Relaxed structures from a DFT study of Cu on Bi's site in SrBi2Ta2O9 (Cmc21)

They can include metastable forms and reference structures, such as a clean host or a free molecule. Learned potentials proposed many of the starting structures, and made any amorphous part.

A periodic cell (Bi15CuO72Sr8Ta16, charge +1, atomic moments summing to 0.9 μB), relaxed in r2SCAN with forces of up to 0.14 eV/Å left:
112
Lattice="0 0 -11.1166 0 11.1055 -5.5583 12.5713 -2.7764 0" pbc="T T T"
O 10.409 8.426 -15.545
O 1.669 8.388 -15.42
O 6.278 8.401 -15.112
O 12.536 3.945 -14.143
O 8.599 4.57 -14.101
O 3.914 7.354 -14.091
Ta 10.454 4.198 -14.015
Ta 2.051 6.973 -14.023
Sr 12.559 6.982 -13.997
Bi 7.522 6.735 -13.537
Bi 4.946 9.491 -13.501
Bi 5.077 3.851 -13.425
O 10.485 2.701 -12.755
O 10.459 8.241 -12.758
O 1.978 5.518 -12.743
O 1.681 2.747 -12.625
O 10.863 5.507 -12.618
O 1.648 8.298 -12.636
O 6.407 2.618 -12.298
O 6.272 5.401 -12.343
O 6.245 8.184 -12.327
O 3.944 3.987 -11.54
O 8.63 0.994 -11.371
O 3.912 9.333 -11.394
O 8.594 6.571 -11.341
O 12.544 7.194 -11.255
Sr 0.007 1.407 -11.181
Ta 10.457 1.386 -11.235
Ta 2.075 4.187 -11.239
Sr 12.551 4.163 -11.217
O 0.008 4.396 -11.241
Ta 10.45 6.94 -11.231
Ta 2.059 9.721 -11.235
Cu 6.172 1.397 -10.929
Bi 7.581 -1.347 -10.724
Bi 7.6 4.344 -10.709
Bi 4.997 7.068 -10.743
O 10.411 2.873 -9.977
O 2.151 5.646 -9.954
O 10.422 8.431 -9.972
O 2.11 0.069 -9.924
O 1.678 8.383 -9.853
O 10.833 0.069 -9.841
O 1.827 2.84 -9.837
O 10.83 5.609 -9.844
O 6.323 0.116 -9.649
O 6.397 2.708 -9.635
O 6.255 5.606 -9.578
O 6.239 8.401 -9.552
O 12.531 -1.593 -8.56
O 8.592 -1.044 -8.566
Ta 10.478 -1.37 -8.451
O 12.548 3.919 -8.546
O 8.593 4.553 -8.535
O 3.92 7.419 -8.496
Ta 2.153 1.418 -8.434
Sr 12.556 1.388 -8.435
Ta 10.457 4.181 -8.449
Ta 2.061 6.981 -8.438
Sr 12.544 6.959 -8.435
O 3.951 1.748 -8.181
Bi 4.992 3.803 -7.994
Bi 7.497 6.728 -7.957
Bi 7.582 1.149 -7.943
Bi 4.943 9.473 -7.929
O 2.011 -0.068 -7.167
O 10.426 2.686 -7.2
O 2.083 5.492 -7.187
O 10.44 8.244 -7.209
O 10.832 -0.05 -7.06
O 1.61 2.747 -7.075
O 10.856 5.496 -7.063
O 1.635 8.299 -7.073
O 6.258 -0.136 -6.787
O 6.343 2.66 -6.754
O 6.211 5.453 -6.761
O 6.284 8.261 -6.755
O 3.921 3.745 -5.861
O 8.593 6.564 -5.777
O 3.9 9.268 -5.821
Sr 12.552 -1.386 -5.667
O 8.601 0.979 -5.747
Ta 10.446 1.388 -5.666
O 12.543 1.655 -5.725
Ta 2.073 4.152 -5.692
Sr 12.548 4.17 -5.651
Ta 10.454 6.943 -5.678
O 12.548 7.215 -5.744
Ta 2.075 9.738 -5.665
Bi 7.491 -1.279 -5.204
Bi 5.022 1.532 -5.235
Bi 7.509 4.374 -5.207
Bi 4.981 7.09 -5.19
O 2.156 0.084 -4.385
O 10.394 2.872 -4.412
O 2.135 5.622 -4.401
O 10.854 0.064 -4.277
O 1.676 2.83 -4.301
O 10.839 5.627 -4.289
O 6.27 0.077 -3.997
O 6.3 2.849 -3.981
O 6.196 5.609 -3.966
O 12.567 -1.625 -2.977
O 8.601 -0.989 -2.955
O 3.93 1.895 -2.995
Ta 10.47 -1.366 -2.893
Ta 2.068 1.423 -2.889
Sr 12.557 1.422 -2.885
Bi 7.632 1.125 -2.523
O 2.108 -0.057 -1.626
O 10.888 -0.05 -1.506
O 6.288 0.022 -1.124

A periodic cell (Bi15CuO72Sr8Ta16, charge +3, atomic moments summing to 0.9 μB), relaxed in r2SCAN with forces of up to 0.18 eV/Å left:
112
Lattice="0 0 -11.1166 0 11.1055 -5.5583 12.5713 -2.7764 0" pbc="T T T"
O 10.484 8.42 -15.481
O 1.7 8.386 -15.408
O 6.337 8.379 -15.059
O 12.54 3.956 -14.106
O 8.613 4.502 -14.137
O 3.948 7.315 -14.076
Ta 10.491 4.169 -13.998
Sr 12.532 6.908 -14.018
Ta 2.086 6.978 -14.002
Bi 7.516 6.799 -13.59
Bi 4.988 9.497 -13.492
Bi 4.978 3.935 -13.385
O 10.477 2.691 -12.731
O 2.018 5.509 -12.739
O 10.423 8.254 -12.739
O 1.754 2.739 -12.622
O 10.846 5.498 -12.622
O 1.675 8.313 -12.635
O 6.183 2.515 -12.27
O 6.336 5.441 -12.324
O 6.286 8.194 -12.305
O 3.96 4.034 -11.407
O 12.569 7.231 -11.354
Sr 12.562 -1.369 -11.257
O 8.625 1.005 -11.322
O 3.962 9.293 -11.319
Ta 10.446 1.379 -11.211
Ta 2.108 4.183 -11.223
O 0.013 4.362 -11.245
O 8.653 6.472 -11.209
Sr 0.012 6.909 -11.216
Ta 10.549 6.953 -11.222
Ta 2.128 9.711 -11.231
Cu 5.747 1.18 -11.036
Bi 7.545 -1.333 -10.797
Bi 7.705 4.571 -10.766
Bi 5.019 7.052 -10.754
O 2.112 0.077 -9.967
O 10.463 2.869 -9.956
O 10.458 8.413 -9.95
O 10.949 5.613 -9.851
O 2.11 5.659 -9.945
O 1.695 8.401 -9.853
O 10.863 0.02 -9.821
O 1.828 2.822 -9.822
O 6.2 -0.002 -9.709
O 4.949 2.284 -9.744
O 6.283 5.582 -9.518
O 6.278 8.369 -9.537
O 4.231 1.656 -8.836
O 8.654 4.633 -8.573
O 8.545 -1.018 -8.481
O 0.082 1.132 -8.464
Ta 1.941 1.359 -8.473
Sr 0.008 4.196 -8.46
Ta 10.5 4.205 -8.453
O 0.017 6.707 -8.503
O 3.954 7.378 -8.489
Ta 10.362 -1.356 -8.442
Ta 2.069 6.975 -8.444
Sr 0.011 9.763 -8.416
Bi 4.926 9.432 -7.96
Bi 7.585 6.804 -7.921
Bi 7.562 1.175 -7.838
Bi 4.943 4.234 -7.725
O 2.289 -0.064 -7.21
O 10.471 2.712 -7.2
O 2.144 5.485 -7.19
O 10.462 8.28 -7.178
O 10.893 -0.064 -7.084
O 1.857 2.717 -7.079
O 10.879 5.526 -7.061
O 1.668 8.294 -7.065
O 6.256 2.736 -6.915
O 6.251 -0.116 -6.768
O 6.234 5.581 -6.716
O 6.32 8.313 -6.73
O 8.616 1.039 -5.884
O 0.017 4.385 -5.795
O 8.619 6.613 -5.786
O 3.937 9.291 -5.81
Ta 10.496 1.392 -5.695
O 3.997 3.935 -5.734
Ta 2.085 4.184 -5.654
Sr 12.562 4.174 -5.651
Ta 10.486 6.946 -5.668
O 12.565 7.204 -5.729
Ta 2.103 9.712 -5.678
Sr 0.003 1.42 -5.613
Bi 7.495 -1.286 -5.145
Bi 5.038 1.563 -5.1
Bi 7.595 4.346 -5.081
Bi 5.017 7.103 -5.134
O 2.104 0.092 -4.423
O 10.458 2.834 -4.413
O 2.081 5.647 -4.395
O 10.842 0.064 -4.305
O 1.719 2.848 -4.297
O 10.832 5.602 -4.294
O 6.277 0.085 -3.969
O 6.383 2.827 -3.984
O 6.298 5.67 -3.974
O 3.957 1.777 -3.062
O 8.6 -0.989 -2.975
O 0.009 1.194 -2.965
Ta 10.458 -1.348 -2.885
Ta 2.101 1.407 -2.886
Sr 0 4.182 -2.846
Bi 7.575 1.238 -2.475
O 2.113 -0.083 -1.645
O 10.866 -0.036 -1.507
O 6.3 -0.037 -1.168

A periodic cell (Bi15CuO72Sr8Ta16, charge +2), relaxed in r2SCAN with forces of up to 0.25 eV/Å left:
112
Lattice="0 0 -11.1166 0 11.1055 -5.5583 12.5713 -2.7764 0" pbc="T T T"
O 10.401 8.377 -15.472
O 1.735 8.368 -15.376
O 6.299 8.482 -15.097
O 8.62 4.512 -14.063
O 3.966 7.374 -14.09
Ta 10.461 4.18 -13.992
O 0.058 6.674 -14.046
Ta 2.112 6.936 -13.978
Sr 0.02 9.723 -13.984
Bi 7.502 6.761 -13.586
Bi 4.966 9.512 -13.51
O 10.567 2.718 -12.677
O 2.295 5.42 -12.71
O 10.377 8.263 -12.688
O 6.285 2.578 -12.58
O 1.82 2.717 -12.587
O 10.877 5.508 -12.616
O 1.706 8.24 -12.579
O 6.262 5.415 -12.396
O 6.263 8.205 -12.324
O 8.597 1.094 -11.284
O 4.189 3.688 -11.258
O 8.611 6.414 -11.282
O 12.517 7.149 -11.268
O 3.945 9.366 -11.328
Sr 0.034 1.381 -11.178
Cu 5.815 1.445 -11.218
Ta 10.404 1.371 -11.215
Ta 2.074 4.155 -11.182
Sr 12.546 4.154 -11.189
O 0.16 4.374 -11.225
Ta 10.499 6.917 -11.211
Ta 2.083 9.688 -11.207
Bi 7.546 4.538 -10.827
Bi 7.536 -1.148 -10.726
Bi 4.955 7.132 -10.726
O 5.073 2.989 -10.372
O 10.874 0.042 -9.857
O 2.14 0.061 -9.882
O 10.541 2.825 -9.917
O 2.268 5.623 -9.94
O 10.439 8.375 -9.912
O 1.873 2.812 -9.778
O 10.877 5.577 -9.821
O 1.684 8.359 -9.833
O 6.219 0.336 -9.736
O 6.235 5.653 -9.569
O 6.265 8.418 -9.55
O 8.609 -0.918 -8.559
O 8.609 4.525 -8.562
O 12.512 -1.622 -8.515
O 0.055 6.672 -8.495
O 3.948 7.438 -8.521
Ta 10.495 -1.383 -8.436
Ta 2.173 1.399 -8.374
Sr 12.552 1.377 -8.42
Ta 10.449 4.181 -8.437
Ta 2.074 6.964 -8.406
Sr 0.01 9.736 -8.397
O 3.939 1.751 -8.008
Bi 7.486 6.777 -7.959
Bi 4.944 9.501 -7.953
Bi 7.631 1.132 -7.922
Bi 4.833 3.947 -7.796
O 2.189 5.444 -7.183
O 1.993 -0.114 -7.142
O 10.46 2.71 -7.148
O 10.882 5.501 -7.055
O 10.473 8.268 -7.137
O 10.862 -0.041 -7.047
O 1.594 2.725 -7.027
O 1.701 8.273 -7.025
O 6.331 2.723 -6.87
O 6.311 -0.135 -6.815
O 6.194 5.494 -6.751
O 6.298 8.294 -6.768
O 8.609 1.018 -5.802
O 3.93 3.748 -5.788
O 8.614 6.549 -5.779
O 3.952 9.311 -5.795
Ta 10.472 1.378 -5.657
O 0.003 4.451 -5.718
Ta 10.463 6.928 -5.656
O 0.006 9.96 -5.689
Sr 12.559 -1.425 -5.631
Ta 2.027 4.144 -5.647
Sr 0 6.964 -5.617
Ta 2.112 9.73 -5.621
Bi 5.013 1.51 -5.305
Bi 7.534 4.375 -5.279
Bi 7.525 -1.304 -5.209
Bi 5.004 7.176 -5.186
O 2.06 0.041 -4.365
O 2.15 5.609 -4.374
O 10.869 0.041 -4.279
O 1.681 2.82 -4.267
O 10.456 2.815 -4.343
O 10.87 5.576 -4.271
O 6.297 0.084 -4.052
O 6.309 2.861 -4.107
O 6.263 5.646 -4.006
O 3.95 1.757 -3.13
O 8.622 -1.009 -2.989
Ta 10.478 -1.376 -2.869
O 0.001 1.177 -2.918
Ta 2.122 1.389 -2.876
Sr 0 4.158 -2.849
Bi 7.592 1.213 -2.671
Bi 5.026 3.948 -2.574
O 2.117 -0.084 -1.597
O 10.875 -0.022 -1.481
O 6.327 0.028 -1.222

A periodic cell (Bi35CuO162Sr18Ta36, charge -2), relaxed in r2SCAN:
252
Lattice="12.5713 8.3291 0 12.5713 -8.3291 0 0 0 -16.6749" pbc="T T T"
Cu 5.714 1.467 -16.386
Bi 7.542 -1.212 -16.313
Bi 17.618 -1.245 -16.333
Bi 20.127 1.551 -16.297
Bi 7.537 4.283 -16.286
Bi 17.59 4.32 -16.327
O 10.466 -2.694 -15.528
O 14.657 -2.692 -15.513
O 2.134 0.062 -15.484
O 23.032 0.079 -15.525
O 10.453 2.859 -15.519
O 14.681 2.853 -15.526
O 10.864 -5.495 -15.4
O 14.353 -5.499 -15.382
O 10.887 0.055 -15.397
O 14.266 0.056 -15.402
O 10.906 5.61 -15.407
O 14.263 5.604 -15.403
O 6.293 -2.712 -15.132
O 18.85 -2.682 -15.136
O 6.259 0.036 -15.085
O 18.868 0.087 -15.125
O 18.849 2.855 -15.117
O 6.442 2.887 -14.972
O 12.555 -7.162 -14.092
O 12.578 -1.634 -14.071
O 8.634 -1.041 -14.098
O 16.518 -0.997 -14.115
O 21.201 1.772 -14.125
O 12.575 3.911 -14.085
O 16.522 4.527 -14.137
O 8.661 4.61 -14.105
Ta 10.489 -6.928 -14.011
Sr 12.584 -4.165 -13.995
Ta 10.474 -1.377 -14.011
Ta 14.675 -1.378 -14.009
Ta 2.18 1.413 -14.002
Sr 12.576 1.397 -13.984
Ta 10.495 4.188 -14.012
Ta 14.681 4.182 -14.016
Sr 12.593 6.977 -13.99
O 3.974 1.769 -13.81
Bi 17.625 -4.43 -13.626
Bi 5.075 -1.489 -13.617
Bi 7.499 1.247 -13.605
Bi 7.536 -4.329 -13.544
Bi 20.116 -1.581 -13.54
Bi 17.604 1.205 -13.55
O 10.462 -2.859 -12.743
O 14.693 -2.852 -12.731
O 2.067 -0.079 -12.726
O 23.035 -0.08 -12.741
O 10.453 2.704 -12.737
O 14.693 2.698 -12.746
O 10.866 -5.605 -12.617
O 14.227 -5.594 -12.613
O 14.267 -0.052 -12.622
O 10.873 -0.05 -12.617
O 10.904 5.502 -12.618
O 14.277 5.497 -12.619
O 6.306 -2.837 -12.365
O 18.842 -2.877 -12.347
O 6.254 -0.065 -12.33
O 18.871 -0.086 -12.34
O 6.316 2.687 -12.283
O 18.837 2.697 -12.346
O 21.201 -1.78 -11.352
O 16.509 -4.577 -11.268
O 8.619 -4.546 -11.338
O 12.554 -3.911 -11.288
O 3.95 -1.763 -11.295
O 8.628 1.002 -11.264
O 16.519 0.998 -11.343
O 12.581 1.638 -11.305
O 12.563 7.181 -11.282
Sr 12.572 -6.956 -11.222
Ta 10.473 -4.174 -11.234
Ta 14.679 -4.19 -11.238
Ta 2.112 -1.397 -11.234
Sr 12.576 -1.399 -11.212
Ta 10.462 1.377 -11.233
Ta 14.674 1.379 -11.237
Sr 12.577 4.155 -11.205
Ta 10.475 6.927 -11.236
Bi 7.539 -1.18 -10.784
Bi 17.613 -1.218 -10.775
Bi 5.019 1.569 -10.798
Bi 20.105 1.58 -10.761
Bi 7.517 4.324 -10.792
Bi 17.605 4.382 -10.789
O 10.445 -2.693 -9.964
O 14.676 -2.699 -9.961
O 2.113 0.076 -9.95
O 23.015 0.076 -9.963
O 10.467 2.857 -9.959
O 14.693 2.856 -9.965
O 10.869 -5.5 -9.842
O 14.244 -5.504 -9.836
O 10.894 0.055 -9.841
O 14.271 0.056 -9.844
O 10.868 5.605 -9.839
O 14.26 5.604 -9.843
O 6.308 -2.674 -9.572
O 18.84 -2.69 -9.571
O 6.268 0.095 -9.56
O 18.873 0.091 -9.566
O 6.295 2.864 -9.557
O 18.834 2.879 -9.568
O 8.628 -0.992 -8.56
O 16.521 -1.006 -8.562
O 21.192 1.777 -8.561
O 16.521 4.559 -8.568
O 12.56 -7.193 -8.524
Ta 10.47 -6.929 -8.459
Ta 14.67 -6.922 -8.457
O 12.572 -1.634 -8.525
Ta 10.468 -1.37 -8.461
Ta 14.674 -1.378 -8.463
O 3.938 1.787 -8.534
O 12.575 3.921 -8.523
Ta 10.465 4.18 -8.457
Ta 14.678 4.183 -8.461
O 8.623 4.549 -8.537
Sr 12.569 -4.15 -8.44
Sr 12.575 1.403 -8.437
Sr 12.573 6.949 -8.439
Bi 7.533 -4.342 -7.988
Bi 17.598 -4.348 -8
Bi 5.042 -1.557 -7.994
Bi 20.113 -1.581 -7.982
Bi 7.53 1.219 -8.004
Bi 17.603 1.201 -7.981
O 10.456 -2.855 -7.189
O 14.687 -2.853 -7.184
O 2.11 -0.073 -7.178
O 23.025 -0.078 -7.186
O 10.457 2.698 -7.185
O 14.692 2.7 -7.19
O 10.877 -5.609 -7.066
O 14.252 -5.606 -7.062
O 10.878 -0.053 -7.065
O 14.269 -0.053 -7.07
O 10.883 5.498 -7.063
O 14.272 5.499 -7.065
O 6.297 -2.871 -6.795
O 18.836 -2.871 -6.788
O 6.275 -0.089 -6.796
O 18.873 -0.099 -6.785
O 6.303 2.692 -6.799
O 18.845 2.678 -6.788
O 8.627 -4.552 -5.783
O 16.514 -4.554 -5.793
O 12.572 -3.918 -5.756
O 3.949 -1.771 -5.782
O 21.202 -1.765 -5.793
O 8.626 1.003 -5.779
O 16.52 1.009 -5.787
O 12.573 1.637 -5.76
O 12.574 7.185 -5.756
Sr 12.574 -6.952 -5.654
Ta 10.474 -4.177 -5.682
Ta 14.672 -4.179 -5.679
Sr 12.574 -1.397 -5.663
Ta 10.47 1.377 -5.681
Ta 14.674 1.379 -5.682
Sr 12.575 4.154 -5.659
Ta 10.474 6.928 -5.681
Ta 14.674 6.931 -5.68
Bi 7.547 -1.204 -5.199
Bi 17.614 -1.222 -5.19
Bi 5.033 1.57 -5.21
Bi 20.112 1.568 -5.2
Bi 7.53 4.327 -5.199
Bi 17.601 4.351 -5.191
O 10.47 -2.702 -4.415
O 14.687 -2.697 -4.409
O 2.107 0.07 -4.398
O 23.044 0.079 -4.409
O 10.461 2.857 -4.409
O 14.678 2.854 -4.411
O 10.884 -5.499 -4.288
O 14.267 -5.498 -4.284
O 10.882 0.061 -4.29
O 14.267 0.058 -4.292
O 10.882 5.609 -4.286
O 14.265 5.605 -4.29
O 6.298 -2.673 -4.005
O 18.863 -2.668 -4.018
O 6.27 0.097 -4.013
O 18.87 0.102 -4.005
O 6.323 2.844 -4.025
O 18.849 2.876 -4.006
O 8.636 -1.032 -3.053
O 12.584 -7.176 -2.964
O 12.568 -1.625 -2.996
O 16.515 -1.006 -2.996
O 3.954 1.756 -3.05
O 21.206 1.771 -3.008
O 12.57 3.917 -2.974
O 16.521 4.524 -3.019
O 8.632 4.554 -3.008
Ta 10.481 -6.927 -2.897
Sr 12.58 -4.154 -2.866
Ta 10.477 -1.375 -2.906
Ta 14.665 -1.373 -2.901
Ta 2.116 1.401 -2.894
Sr 12.572 1.401 -2.88
Ta 10.478 4.179 -2.899
Ta 14.674 4.183 -2.897
Sr 12.583 6.959 -2.871
Bi 7.547 -4.341 -2.41
Bi 20.124 -1.582 -2.413
Bi 5.049 -1.536 -2.403
Bi 7.521 1.241 -2.42
Bi 17.607 1.206 -2.413
Bi 17.591 -4.382 -2.326
O 10.471 -2.856 -1.632
O 14.618 -2.834 -1.625
O 2.127 -0.077 -1.62
O 23.043 -0.081 -1.635
O 10.452 2.698 -1.627
O 14.679 2.702 -1.628
O 10.881 -5.611 -1.506
O 14.311 -5.597 -1.501
O 10.871 -0.056 -1.508
O 14.257 -0.047 -1.513
O 10.889 5.498 -1.509
O 14.271 5.502 -1.512
O 6.325 -0.143 -1.253
O 6.287 -2.903 -1.226
O 18.854 -2.861 -1.213
O 18.873 -0.104 -1.226
O 6.311 2.667 -1.203
O 18.86 2.664 -1.226
O 16.553 -4.337 -0.257
O 8.63 -4.556 -0.23
O 12.565 -3.946 -0.175
O 3.947 -1.831 -0.218
O 21.214 -1.761 -0.227
O 8.631 0.996 -0.184
O 16.516 1.012 -0.234
O 12.57 1.637 -0.194
O 12.589 7.2 -0.195
Sr 12.6 -6.934 -0.076
Ta 10.482 -4.175 -0.117
Ta 14.716 -4.171 -0.114
Ta 2.12 -1.386 -0.107
Sr 12.579 -1.412 -0.092
Ta 10.475 1.376 -0.115
Ta 14.67 1.375 -0.119
Sr 12.585 4.159 -0.097
Ta 10.482 6.933 -0.118

A periodic cell (Bi35CuO162Sr18Ta36), relaxed in r2SCAN:
252
Lattice="12.5713 8.3291 0 12.5713 -8.3291 0 0 0 -16.6749" pbc="T T T"
Cu 6.169 1.429 -16.494
Bi 7.608 -1.301 -16.292
Bi 17.617 -1.25 -16.312
Bi 20.116 1.558 -16.275
Bi 17.601 4.335 -16.288
Bi 7.604 4.361 -16.315
O 10.453 -2.695 -15.537
O 14.658 -2.697 -15.519
O 2.122 0.058 -15.492
O 23.002 0.073 -15.521
O 10.468 2.853 -15.519
O 14.705 2.851 -15.519
O 10.843 -5.501 -15.399
O 14.342 -5.505 -15.382
O 14.267 0.049 -15.4
O 10.896 0.052 -15.398
O 10.874 5.601 -15.4
O 14.253 5.599 -15.4
O 6.335 0.133 -15.208
O 6.413 2.732 -15.197
O 6.314 -2.671 -15.113
O 18.865 -2.719 -15.138
O 18.87 0.072 -15.108
O 18.837 2.861 -15.091
O 8.625 -1.044 -14.164
O 12.537 -7.174 -14.106
O 12.559 -1.642 -14.081
O 16.523 -1.017 -14.114
O 21.187 1.775 -14.111
O 12.576 3.908 -14.083
O 8.626 4.535 -14.104
O 16.518 4.575 -14.124
Ta 10.481 -6.938 -14.007
Sr 12.571 -4.176 -14.003
Ta 10.493 -1.387 -14.016
Ta 14.678 -1.381 -14.016
Ta 2.152 1.4 -14.004
Sr 12.574 1.39 -13.986
Ta 10.479 4.171 -14.01
Ta 14.664 4.174 -14.014
Sr 12.571 6.963 -13.99
O 3.949 1.761 -13.799
Bi 17.573 -4.518 -13.597
Bi 7.554 -4.366 -13.502
Bi 5.003 -1.576 -13.499
Bi 20.087 -1.608 -13.519
Bi 7.59 1.198 -13.535
Bi 17.599 1.193 -13.527
O 10.452 -2.865 -12.746
O 14.67 -2.859 -12.747
O 2.042 -0.092 -12.736
O 23.027 -0.087 -12.732
O 10.455 2.691 -12.738
O 14.695 2.693 -12.743
O 10.864 -5.61 -12.615
O 14.192 -5.609 -12.623
O 10.855 -0.062 -12.623
O 14.266 -0.061 -12.626
O 10.878 5.493 -12.619
O 14.258 5.486 -12.62
O 6.3 -0.115 -12.371
O 6.348 2.661 -12.357
O 6.281 -2.89 -12.328
O 18.807 -2.893 -12.326
O 18.864 -0.108 -12.326
O 18.838 2.666 -12.317
O 16.506 -4.592 -11.432
O 3.942 -1.761 -11.389
O 8.618 -4.553 -11.331
Ta 14.66 -4.197 -11.256
O 12.565 -3.914 -11.289
O 21.185 -1.788 -11.327
O 8.627 0.987 -11.312
O 16.519 0.993 -11.34
O 12.572 1.623 -11.312
O 12.563 7.163 -11.282
Sr 12.565 -6.967 -11.219
Ta 10.47 -4.183 -11.232
Sr 12.577 -1.403 -11.211
Ta 10.474 1.37 -11.224
Ta 14.675 1.367 -11.234
Sr 12.57 4.147 -11.202
Ta 10.46 6.917 -11.23
Ta 14.653 6.925 -11.239
Bi 17.603 -1.249 -10.768
Bi 5.027 1.54 -10.771
Bi 7.514 4.33 -10.786
Bi 7.549 -1.228 -10.743
Bi 20.107 1.532 -10.747
Bi 17.607 4.313 -10.742
O 10.446 -2.697 -9.966
O 14.71 -2.718 -9.966
O 2.118 0.061 -9.959
O 23.015 0.068 -9.959
O 10.459 2.848 -9.958
O 14.689 2.842 -9.96
O 10.871 -5.504 -9.841
O 14.279 -5.509 -9.849
O 10.889 0.049 -9.838
O 14.272 0.042 -9.845
O 10.865 5.595 -9.838
O 14.282 5.595 -9.845
O 18.831 -2.704 -9.552
O 6.27 0.076 -9.565
O 18.87 0.068 -9.557
O 18.842 2.848 -9.552
O 6.281 2.863 -9.582
O 6.298 -2.699 -9.549
O 8.628 -1.005 -8.558
O 3.952 1.754 -8.578
O 12.572 -7.192 -8.535
Ta 10.472 -6.934 -8.455
O 12.577 -1.647 -8.529
Ta 10.478 -1.382 -8.455
Ta 14.68 -1.389 -8.457
O 16.525 -1.013 -8.545
Ta 2.103 1.394 -8.459
O 21.192 1.769 -8.547
O 12.577 3.917 -8.525
Ta 10.459 4.173 -8.452
Ta 14.671 4.171 -8.453
O 8.617 4.539 -8.536
O 16.524 4.54 -8.544
Sr 12.58 -4.165 -8.437
Sr 12.583 1.394 -8.427
Sr 12.571 6.941 -8.436
Bi 7.544 -4.367 -7.97
Bi 17.603 -4.356 -7.979
Bi 5.022 -1.583 -7.968
Bi 20.108 -1.589 -7.977
Bi 7.537 1.194 -7.967
Bi 17.593 1.181 -7.971
O 10.459 -2.861 -7.186
O 14.695 -2.867 -7.181
O 2.117 -0.081 -7.182
O 23.031 -0.083 -7.182
O 10.461 2.689 -7.183
O 14.688 2.693 -7.18
O 10.878 -5.613 -7.064
O 14.273 -5.615 -7.066
O 10.883 -0.059 -7.063
O 14.277 -0.061 -7.065
O 10.879 5.492 -7.062
O 14.27 5.496 -7.066
O 6.293 -2.89 -6.766
O 18.833 -2.883 -6.777
O 6.282 -0.125 -6.774
O 18.874 -0.109 -6.771
O 6.297 2.673 -6.783
O 18.834 2.672 -6.772
O 8.625 -4.561 -5.781
O 16.521 -4.58 -5.763
O 3.946 -1.784 -5.778
O 21.199 -1.785 -5.778
O 8.624 0.993 -5.769
O 16.526 0.996 -5.783
O 12.573 7.184 -5.753
Sr 12.572 -6.955 -5.652
Ta 10.472 -4.183 -5.676
Ta 14.674 -4.187 -5.671
O 12.573 -3.926 -5.745
Sr 12.58 -1.402 -5.657
Ta 10.473 1.37 -5.678
Ta 14.683 1.373 -5.671
O 12.581 1.632 -5.736
Sr 12.576 4.15 -5.66
Ta 10.473 6.921 -5.678
Ta 14.668 6.925 -5.677
Bi 7.528 -1.254 -5.198
Bi 17.603 -1.237 -5.191
Bi 5.027 1.573 -5.17
Bi 20.097 1.552 -5.193
Bi 7.541 4.328 -5.189
Bi 17.593 4.333 -5.2
O 10.435 -2.699 -4.41
O 14.693 -2.704 -4.406
O 2.113 0.071 -4.4
O 23.029 0.073 -4.402
O 10.457 2.85 -4.405
O 14.731 2.859 -4.397
O 10.875 -5.502 -4.283
O 14.26 -5.505 -4.281
O 10.871 0.054 -4.284
O 14.276 0.051 -4.283
O 10.886 5.602 -4.284
O 14.258 5.603 -4.29
O 6.274 -2.691 -3.997
O 18.856 -2.681 -4.016
O 6.294 0.075 -3.98
O 18.866 0.079 -3.991
O 6.352 2.816 -3.977
O 18.831 2.861 -3.994
O 12.574 -7.179 -2.961
O 12.558 -1.63 -2.997
O 8.623 -0.983 -2.979
O 16.521 -1.029 -2.978
O 3.946 1.772 -3.031
O 21.193 1.784 -2.993
O 12.587 3.909 -2.981
O 8.631 4.541 -3.002
Ta 10.47 -6.931 -2.897
Sr 12.576 -4.161 -2.864
Ta 10.484 -1.38 -2.899
Ta 14.67 -1.381 -2.896
Ta 2.102 1.393 -2.89
Sr 12.576 1.392 -2.877
Ta 10.477 4.176 -2.898
Ta 14.651 4.188 -2.885
O 16.506 4.666 -2.947
Sr 12.568 6.958 -2.874
Bi 7.601 1.195 -2.547
Bi 7.545 -4.366 -2.409
Bi 4.972 -1.62 -2.379
Bi 20.111 -1.575 -2.438
Bi 17.597 1.191 -2.394
Bi 17.572 -4.394 -2.297
O 10.465 -2.86 -1.633
O 14.609 -2.846 -1.626
O 2.112 -0.092 -1.626
O 23.027 -0.084 -1.628
O 10.479 2.698 -1.627
O 14.713 2.704 -1.626
O 10.87 -5.614 -1.504
O 14.294 -5.608 -1.497
O 10.891 -0.061 -1.505
O 14.263 -0.052 -1.512
O 10.886 5.496 -1.508
O 14.223 5.498 -1.503
O 18.871 -2.894 -1.229
O 6.319 -2.828 -1.207
O 18.875 -0.116 -1.218
O 6.38 2.652 -1.187
O 18.836 2.686 -1.209
O 6.29 0.068 -1.123
O 16.539 -4.37 -0.277
O 3.92 -1.847 -0.258
O 8.614 -4.539 -0.227
O 12.561 -3.956 -0.167
O 21.2 -1.784 -0.219
O 8.653 1.003 -0.204
O 16.521 0.984 -0.222
O 12.591 1.639 -0.193
O 12.57 7.199 -0.177
Sr 12.58 -6.936 -0.077
Ta 10.473 -4.186 -0.118
Ta 14.698 -4.183 -0.113
Sr 12.584 -1.421 -0.098
Ta 10.485 1.369 -0.116
Ta 14.675 1.371 -0.118
Sr 12.566 4.151 -0.088
Ta 10.473 6.93 -0.116
Ta 14.66 6.936 -0.105
